DFT results

Crystal & Space group & experimental value & Method & Result \\
\hline
ordered Si$_{0.5}$Ge$_{0.5}$O$_2$ & P1, #1 & - & DFT-PBEsol & density ρ 2.879 g/cm^3; average nearest-neighbor distance ⟨d$_{NN}$⟩ 1.672 Å \\
bct Sn & I4/mmm & a = 3.182, c = 5.831 Å (diffraction); Sn (white (β), I41/amd): density = 7.28 g/cm³ (298 K) & DFT-PBEsol & density ρ 7.521 g/cm^3; average nearest-neighbor distance ⟨d$_{NN}$⟩ 3.269 Å; cell parameter a 3.511 Å; average distance from the Sn site to its 12 nearest neighbors 3.350 Å \\
CuAsC$_2$O$_6$ & R$\bar{3}$, #148 & - & DFT-PBEsol & density ρ 4.212 g/cm^3; average nearest-neighbor distance ⟨d$_{NN}$⟩ 1.475 Å; cell parameter a 4.758 Å; unit-cell edge length c 15.60 Å; average distance from the As site to its 6 nearest neighbors 2.170 Å \\
NaSbN$_2$ & R$\bar{3}$m, #166 & - & DFT-PBEsol & density ρ 5.703 g/cm^3; average nearest-neighbor distance ⟨d$_{NN}$⟩ 2.250 Å; cell parameter a 3.176 Å; unit-cell edge length c 17.27 Å; average distance from the Sb site to its 6 nearest neighbors 2.156 Å \\
AuGaSeTe & P4/mmm, #123 & - & DFT-PBEsol & density ρ 8.873 g/cm^3; average nearest-neighbor distance ⟨d$_{NN}$⟩ 2.788 Å; cell parameter a 3.985 Å; unit-cell edge length c 5.576 Å; average distance from the Au site to its 13 nearest neighbors 3.431 Å \\
InGaAsSb & Pmm2, #25 & - & DFT-PBE & density ρ 5.303 g/cm^3; average nearest-neighbor distance ⟨d$_{NN}$⟩ 2.627 Å; cell parameter a 4.360 Å; lattice parameter b 4.392 Å; unit-cell edge length c 6.234 Å; average distance from the Ga site to its 4 nearest neighbors 2.624 Å \\
Cd$_3$Mg$_3$SSe$_5$ & P3m1, #156 & - & DFT-PBEsol & density ρ 4.356 g/cm^3; average nearest-neighbor distance ⟨d$_{NN}$⟩ 2.562 Å; cell parameter a 4.234 Å; unit-cell edge length c 20.55 Å; average distance from the Mg site to its 4 nearest neighbors 2.562 Å \\
CaNi4O8 & R-3m & - & DFT-PBEsol & density ρ 4.393 g/cm^3; average nearest-neighbor distance ⟨d$_{NN}$⟩ 1.922 Å; cell parameter a 5.655 Å; unit-cell edge length c 16.50 Å; average distance from the Ni site to its 6 nearest neighbors 1.900 Å \\
HfMoRu$_2$N$_2$ & P4mm, #99 & - & DFT (LDA) & density ρ 11.54 g/cm^3; average nearest-neighbor distance ⟨d$_{NN}$⟩ 2.049 Å; cell parameter a 2.967 Å; unit-cell edge length c 8.247 Å; mean first-shell distance at the Hf site 2.112 Å \\
Cu$_3$ZnO$_4$ & Pm$\bar{3}$m, #221 & - & DFT-PBE & density ρ 6.825 g/cm^3; average nearest-neighbor distance ⟨d$_{NN}$⟩ 2.135 Å; cell parameter a 4.270 Å; average distance from the Cu site to its 6 nearest neighbors 2.135 Å \\
TiSi$_3$O$_8$ & Fmm2, #42 & - & DFT-r2SCAN & density ρ 1.874 g/cm^3; average nearest-neighbor distance ⟨d$_{NN}$⟩ 1.625 Å; cell parameter a 5.376 Å; lattice parameter b 12.79 Å; unit-cell edge length c 13.41 Å; average distance from the Ti site to its 4 nearest neighbors 1.797 Å \\
Sn3ZrS4Se4 & P-3m1 & - & r²SCAN+D3(BJ) & density ρ 5.026 g/cm^3; average nearest-neighbor distance ⟨d$_{NN}$⟩ 2.631 Å; cell parameter a 3.744 Å; unit-cell edge length c 24.26 Å; average distance from the Zr site to its 6 nearest neighbors 2.579 Å \\
hcp elemental lead & P6$_3$/mmc, #194 & a = 3.48, c = 5.59 Å (diffraction); Pb (Fm-3m): density = 11340 kg/m³ (sheet) & DFT-PBEsol & density ρ 11.48 g/cm^3; average nearest-neighbor distance ⟨d$_{NN}$⟩ 3.452 Å; cell parameter a 3.452 Å; unit-cell edge length c 5.809 Å; average distance from the Pb site to its 12 nearest neighbors 3.487 Å \\
tin(IV) oxide & P6$_2$22, #180 & SnO2 (tetragonal, P42/mnm): density = 6950 kg/m³ (293 K) & DFT-PBE & density ρ 3.591 g/cm^3; average nearest-neighbor distance ⟨d$_{NN}$⟩ 1.950 Å; cell parameter a 6.030 Å; unit-cell edge length c 6.641 Å; average distance from the Sn site to its 4 nearest neighbors 1.950 Å \\
SnGeTe2 & Fd-3m & - & DFT-PBEsol & density ρ 6.533 g/cm^3; average nearest-neighbor distance ⟨d$_{NN}$⟩ 3.014 Å; cell parameter a 12.20 Å \\
SrAl2NbO6 & R32 & - & DFT-r2SCAN & density ρ 5.388 g/cm^3; average nearest-neighbor distance ⟨d$_{NN}$⟩ 1.951 Å; cell parameter a 5.234 Å; unit-cell edge length c 12.88 Å; average distance from the Nb site to its 3 nearest neighbors 2.023 Å \\
WTiS2Se2 & P-6m2 & - & PBE+D3(BJ) & density ρ 6.587 g/cm^3; average nearest-neighbor distance ⟨d$_{NN}$⟩ 2.476 Å; cell parameter a 3.270 Å; unit-cell edge length c 12.35 Å; average distance from the Ti site to its 6 nearest neighbors 2.520 Å \\
ordered Ta$_{0.5}$Nb$_{0.5}$N & Imm2, #44 & - & DFT-PBEsol & density ρ 11.79 g/cm^3; average nearest-neighbor distance ⟨d$_{NN}$⟩ 2.205 Å; cell parameter a 2.886 Å; lattice parameter b 2.886 Å; unit-cell edge length c 10.21 Å; average distance from the N site to its 6 nearest neighbors 2.218 Å \\
TlBiI4 & Cmmm & - & DFT-PBEsol & density ρ 5.537 g/cm^3; average nearest-neighbor distance ⟨d$_{NN}$⟩ 3.107 Å; cell parameter a 10.95 Å; lattice parameter b 11.16 Å; unit-cell edge length c 4.521 Å; average distance from the Bi site to its 6 nearest neighbors 3.082 Å \\
half-Heusler LuNiBi & F$\bar{4}$3m, #216 & a = 6.335 Å (polycrystal, powder X-ray diffraction) & DFT-PBEsol & density ρ 11.73 g/cm^3; average nearest-neighbor distance ⟨d$_{NN}$⟩ 2.730 Å; cell parameter a 6.304 Å; average distance from the Bi site to its 4 nearest neighbors 2.730 Å \\
ordered SnS$_{0.5}$Se$_{0.5}$ & Amm2, #38 & - & r²SCAN+rVV10 & density ρ 5.733 g/cm^3; average nearest-neighbor distance ⟨d$_{NN}$⟩ 2.638 Å; cell parameter a 4.155 Å; lattice parameter b 4.171 Å; unit-cell edge length c 11.65 Å; average distance from the Sn site to its 5 nearest neighbors 2.892 Å \\
LiMgAs & Pnma & - & DFT-PBEsol & density ρ 3.005 g/cm^3; average nearest-neighbor distance ⟨d$_{NN}$⟩ 2.640 Å; cell parameter a 8.740 Å; lattice parameter b 4.348 Å; unit-cell edge length c 6.176 Å; average distance from the As site to its 8 nearest neighbors 2.673 Å \\
Hg$_2$Be$_3$S$_2$Se$_3$ & R3m, #160 & - & DFT-PBEsol & density ρ 6.045 g/cm^3; average nearest-neighbor distance ⟨d$_{NN}$⟩ 2.261 Å; cell parameter a 3.782 Å; unit-cell edge length c 48.52 Å; average distance from the Be site to its 4 nearest neighbors 2.253 Å \\
SnPbSi$_2$P$_2$As$_2$ & Cm, #8 & - & DFT-PBEsol & density ρ 6.333 g/cm^3; average nearest-neighbor distance ⟨d$_{NN}$⟩ 2.588 Å; cell parameter a 6.437 Å; lattice parameter b 3.733 Å; unit-cell edge length c 26.01 Å; lattice angle β of the conventional cell 94.73 deg \\